Calculated properties

Calculations on the (100) surface of LiGaS2 (Pmn21) (5.7 Å film) with LDA yield a calculated E_gap of 2.13 eV. In experiments on LiGaS2 (Pna21), the optical gap is 4.02 eV (at 80 K, from a Tauc plot of absorption, on a single crystal). Calculations on the (0 1 0) surface of In1 S3 Sc1 (Cm) (7.6 Å thick) with HSE06 yield a calculated E_gap of 2.53 eV. With PBE0@PBE, we obtain for a 2D sheet of I6 Na2 Re1 (R-3) (1L) a calculated E_gap of 3.23 eV. With HSE06@PBE, we obtain for the (1 0 0) surface of Al1 In1 P2 (Pmn2₁) (6.0 Å thick) a calculated E_gap of 1.86 eV. Experimentally, Al0.5In0.5P (alloy, F-43m) has a smallest direct gap of 2.61 eV (film, 6e+17 carriers per cm³, p-type cladding layer in laser structure, photoreflectance). With HSE06, we obtain for PbCdSeTe (R3m) a calculated E_gap of 0.58 eV. With HSE06, we obtain for ZrTiO₄ (zirconium titanate) (Pmma) a calculated E_gap of 3.57 eV. In experiments on ZrTiO4 (alloy, Pbcn), the band gap is 3.65 eV (diffuse reflectance at room temperature). Calculations on the (11-20) surface of Al1 As1 In2 P2 (P3m1) (4.2 Å thick) with HSEsol yield a calculated E_gap of 2.59 eV. With HSEsol, we obtain for the (0 1 0) surface of Al1 In2 N4 Sc1 (Cm) (6.9 Å thick) a calculated E_gap of 2.21 eV. Calculations on a 2D sheet of As1 I1 Rh1 with PBEsol yield a calculated E_gap of 0.00 eV. Calculations on the (111) surface of Na2Te (Fm-3m) (8.2 Å film) with revPBE yield a calculated E_gap of 2.41 eV. With PBEsol, we obtain for the (1 0 0) surface of tetragonal BaNi₂As₂ (4.1 Å thick) a calculated E_gap of 0.00 eV. When bulk BaNi2As2 (I4/mmm) is measured, the band gap is 0 eV (metallic, no gap). Calculations on Mn3CuN (R-3m) with PBEsol (remark: not the ground state) yield a calculated E_gap of 0.00 eV.